Computed values

Task: estimate the SevenNet-l3i5+D3(BJ) (machine-learned potential) result for ZnP₂O₆ (001) (space group C2/c) (9.5 Å thick).
Answer: surface energy 1.15 J/m2

Task: estimate the DFT-PBE result for Fe₃NiB₂ (110) (space group Fmm2) (3.5 Å thick).
Answer: work function 4.23 eV

Task: estimate the PET-OMAD-S (machine-learned potential) result for the (11-20) surface of InGaSb2 (space group P3m1) (6.7 Å film).
Answer: surface energy 0.41 J/m2

Q: What does DFT-PBEsol give for Hf_Ge[0] in ordered Hf₀.₅Ti₀.₅GeO₄ (space group Immm) (36-atom supercell)?
A: The calculated widest gap near the Fermi level is 1.637 eV and the calculated gap between filled and empty levels is 1.637 eV.

Q: What does revTPSS give for an ultrathin sheet of ordered PbSe₀.₁₂₅S₀.₈₇₅ (remark: doubtful: the cell and its end members may not have kept one structure)?
A: The energy of mixing from PbSe and PbS as such sheets is 2.608 meV/atom.

Task: estimate the LAK result for Pt substituting for Cu in TiCuAl4 (space group I-4m2) (1 in 4).
Answer: density of states within about 0.4 eV of the Fermi level 0.375 states/eV per atom

Task: estimate the DFT-HSE06 result for ilmenite CdSnO₃ (space group R3̄).
Answer: calculated band gap 2.73 eV
Experimentally, it has a band gap of 3.07 eV (ilmenite).

Q: What does PW91 give for CoNiSi₂ (100) (space group Pmn2₁) (9.5 Å thick)?
A: The work function is 4.72 eV.

Task: estimate the DFT-PBEsol result for NaLaTe₂ (space group R3̄m).
Answer: volume 33.5 Å³/atom

Q: What does DFT (LDA) give for MgPbSeTe (112̄0) (space group R3m) (8.5 Å thick) (remark: doubtful: it includes the strain energy of another functional's geometry)?
A: The surface energy is 0.49 J/m2.

Q: What does HSE06@PBE give for the (001) surface of BaMoS4 (space group I41/a) (16.2 Å film)?
A: The calculated smallest direct gap is 2.177 eV.

Task: estimate the PW91 result for ordered W₀.₅Mo₀.₅Si₂ (space group Cmme).
Answer: density of states within about 0.4 eV of the Fermi level 0.128 states/eV per atom

Q: What does DFT (LDA) give for an ultrathin sheet of NbSSe (space group P6₃mc) (3-layer)?
A: The density of states within about 0.2 eV of the Fermi level is 0.905 states/eV per atom.

Task: estimate the SevenNet-0 (machine-learned potential) result for ordered Na₀.₂₅Li₀.₇₅I (space group Pm3̄m).
Answer: bulk modulus 17 GPa

Task: estimate the DFT-PBE result for ordered Sn₀.₃₇₅Si₀.₂₅Ge₀.₃₇₅ (space group Cm).
Answer: volume 27.4 Å³/atom

Q: What does PBE0@PBE give for m-ZrO₂?
A: The calculated band gap is 6.34 eV.
As measured, ZrO2 (P21/c) has a band gap of 5.5 eV.